Calculated properties

DFT (PBEsol) predicts that La<sub>2</sub>Au<sub>3</sub>Zn (Pmm2) has a bulk modulus K of 81 GPa.
DFT (r2SCAN) gives In2Te (R-3m) (at 8 GPa) a N(E) within ~0.2 eV of E<sub>F</sub> of 0.303 states/eV per atom.
rVV10 predicts that Se2PtS6 (C2/m) has a highest Γ-point phonon frequency of the simulation cell of 314.6 1/cm.
hybrid DFT (HSE06) predicts that Nb<sub>2</sub>NiSi<sub>2</sub> (P4/mbm) has a bulk modulus K of 207 GPa.
rVV10 gives orthorhombic Sb2Se3 (Pnma) (+2% uniaxial strain along [001]) a calculated minimum direct band gap of 0.814 eV. Experiment gives unstrained Sb2Se3 (Pnma) a smallest direct gap of 1.22 eV.
r²SCAN+SOC predicts that La<sub>2</sub>AgCu (Fm-3m) has a ΔE<sub>f</sub> of -0.17 eV per atom.
hybrid DFT (HSE06) predicts that MgCd2S2Se (Imm2) (at 1 GPa) has a calculated electronic band gap of 2.45 eV.
DFT (r2SCAN) gives monoclinic nickel tungstate (remark: not the ground state) an atomic volume of 10.6 Å3/atom. In experiments on NiWO4 (P2/c), the volume is 10.65 Å³/atom (diffraction).